How well do first-principles methods describe monoclinic HfO2 (P21/c)?

### Lattice thermal conductivity at 300 K
| source | value | notes |
|---|---|---|
| PET-OMat-S (machine-learned potential) | 9.775 W/(m K) | calculated |
| Boltzmann equation in the hybrid HSE06 | 12.13 W/(m K) | calculated |
| Boltzmann equation in PET-OMAD (on a structure that the potential relaxed and DFT didn't), by the Boltzmann equation in a learned potential | 11.18 W/(m K) | calculated |
| PET-MAD-S 1.6 (machine-learned potential) | 12.54 W/(m K) | calculated |
| DFT (r2SCAN) | 12.45 W/(m K) | calculated |
| Boltzmann equation in the hybrid HSE06, by the Boltzmann equation in HSE06 | 12.13 W/(m K) | calculated |
| DFT (PBEsol) | 12.64 W/(m K) | calculated |
| Boltzmann equation in r²SCAN | 12.34 W/(m K) | calculated |
| PET-OMAD-S+D3(BJ) (machine-learned potential) | 14.15 W/(m K) | calculated |
| PET-OMAD-S (machine-learned potential) | 11.43 W/(m K) | calculated |
| measured | 1.14 W/(m K) | thermal conductivity, monoclinic |

### Bulk modulus
| source | value | notes |
|---|---|---|
| r²SCAN+U | 207 GPa | calculated |
| PET-OMat-S (machine-learned potential) | 208.1 GPa | calculated |
| SevenNet-l3i5+D3(BJ) (machine-learned potential) | 184.7 GPa | calculated |
| DFT (PBEsol) | 202.7 GPa | calculated |
| r²SCAN+rVV10 | 193 GPa | calculated |
| DFT (PBE) | 204.2 GPa | calculated |
| SevenNet-0 (machine-learned potential) | 168.4 GPa | calculated |
| PET-OMAD-S (machine-learned potential) | 192.9 GPa | calculated |
| DFT (LDA) | 202 GPa | calculated |
| DFT (r2SCAN) | 207 GPa | calculated |
| MACE-MPA-0+D3(BJ) (machine-learned potential) | 194.1 GPa | calculated |
| MACE-MPA-0 (machine-learned potential) | 205.7 GPa | calculated |
| measured | 195 GPa | X-ray diffraction under pressure |

### Highest zone-center phonon (calculated without LO-TO splitting)
| source | value | notes |
|---|---|---|
| DFT (LDA) | 783.5 cm⁻¹ | calculated |
| PET-OMAD-S (machine-learned potential) | 750.6 cm⁻¹ | calculated |
| hybrid DFT (HSE06) | 774 cm⁻¹ | calculated |
| DFT (r2SCAN) | 770.3 cm⁻¹ | calculated |
| DFT (PBE) | 739.9 cm⁻¹ | calculated |
| r²SCAN+D3(BJ)-ATM | 773.6 cm⁻¹ | calculated |
| PBE0 | 775 cm⁻¹ | calculated |
| MACE-MPA-0 (machine-learned potential) | 720.6 cm⁻¹ | calculated |
| DFT (PBEsol) | 768.1 cm⁻¹ | calculated |
| r²SCANh | 780 cm⁻¹ | calculated |
| PET-MAD-S 1.6 (machine-learned potential) | 769.6 cm⁻¹ | calculated |
| measured | 773 cm⁻¹ | Raman scattering |
| measured | 774 cm⁻¹ | monoclinic, highest Raman-active mode, Raman spectroscopy |

### Volume
| source | value | notes |
|---|---|---|
| BLYP | 12.14 Å³/atom | calculated |
| vdW-DF-C09 | 11.35 Å³/atom | calculated |
| MACE-MPA-0+D3(BJ) (machine-learned potential) | 11.57 Å³/atom | calculated |
| B3LYP | 11.86 Å³/atom | calculated |
| DFT (PBE) | 11.79 Å³/atom | calculated |
| CHGNet 0.3.0 (machine-learned potential) | 11.71 Å³/atom | calculated |
| r²SCANh | 11.48 Å³/atom | calculated |
| DFT (PBEsol) | 11.28 Å³/atom | calculated |
| rVV10 | 11.95 Å³/atom | calculated |
| rev-vdW-DF2 | 11.59 Å³/atom | calculated |
| SevenNet-0+D3(BJ) (machine-learned potential) | 11.38 Å³/atom | calculated |
| PET-OMAD-S (machine-learned potential) | 11.33 Å³/atom | calculated |
| HSE06+D3 | 11.3 Å³/atom | calculated |
| hybrid DFT (HSE06) | 11.56 Å³/atom | calculated |
| measured | 11.53 Å³/atom | diffraction |
| measured | 11.53 Å³/atom | diffraction |

### Thermal expansion at 300 K
| source | value | notes |
|---|---|---|
| DFT (PBEsol) | 5.439 10⁻⁶/K | calculated |
| DFT (r2SCAN) | 5.7 10⁻⁶/K | calculated |
| PET-OMAD-S (machine-learned potential) | 3.817 10⁻⁶/K | calculated |
| r²SCAN, quasi-harmonic to first order | 5.7 10⁻⁶/K | calculated |
| measured | 5.85 10⁻⁶/K | monoclinic, 298 to 1273 K |
| measured | 6.3 10⁻⁶/K | monoclinic, ceramic, mean value up to 1200 °C |
| measured | 6.5 10⁻⁶/K | monoclinic, 273 to 673 K |

### Band gap
| source | value | notes |
|---|---|---|
| revPBE | 4.10 eV | calculated |
| hybrid DFT (HSE06) | 5.68 eV | calculated |
| PBE0, on the r²SCAN structure | 6.45 eV | calculated |
| GW (G0W0 from PBEsol) | 5.75 eV | calculated |
| DFT (PBEsol) | 3.96 eV | calculated |
| TASK, on the r²SCAN structure | 5.42 eV | calculated |
| SCAN | 4.49 eV | calculated |
| GW (G0W0 from r²SCAN) | 5.83 eV | calculated |
| G0W0 with spin-orbit coupling | 6.19 eV | calculated |
| PBE0 | 6.45 eV | calculated |
| GW (G0W0 from PBE) | 5.65 eV | calculated |
| DFT (r2SCAN) | 4.59 eV | calculated |
| vdW-DF-cx | 4.00 eV | calculated |
| DFT (LDA) | 3.90 eV | calculated |
| measured | 5.8 eV | monoclinic |